DFT results

MnFe2Al3 (space group Pmmm) was studied in r²SCAN, where its formation enthalpy equals -0.25 eV/atom. OsIr (space group P4/nmm) was studied in r²SCAN, where its formation enthalpy equals 0.04 eV/atom. Co15Ni2Pb (space group Cmcm) was studied in r²SCAN, where its formation enthalpy equals 0.03 eV/atom. Sc2CrZr3N6 (space group P2/m) was studied in r²SCAN, where its formation enthalpy equals -1.83 eV/atom. Cs3Li2SiSe2 (space group P-42m) was studied in r2SCAN+rVV10, where its formation enthalpy equals -1.06 eV/atom. Rb2PtP2 (space group Cmcm) was studied in r2SCAN+rVV10, where its formation enthalpy equals -0.63 eV/atom. SbAs2I9 (space group P1) was studied in r2SCAN+rVV10, where its formation enthalpy equals -0.25 eV/atom. MgNiW4N8 (space group P2/m) was studied in r²SCAN, where its formation enthalpy equals -0.42 eV/atom. Within HSE06, CsNbTeO6 (space group Ima2) is found to have a formation enthalpy of -1.93 eV/atom. Within r2SCAN+rVV10, KTi12Sn2Bi4Sb8 (space group P6/mmm) is found to have a formation enthalpy of -0.45 eV/atom. Within PBEsol, Mg2TiO4 (space group P4122) is found to have a formation enthalpy of -2.95 eV/atom. As measured, Mg2TiO4 (alloy, Fd-3m) has a formation enthalpy of -2163 kJ/mol (298 K, quoted from thermochemical tables). Within r2SCAN+rVV10, RhSiTe (space group P21/c) is found to have a formation enthalpy of -0.56 eV/atom.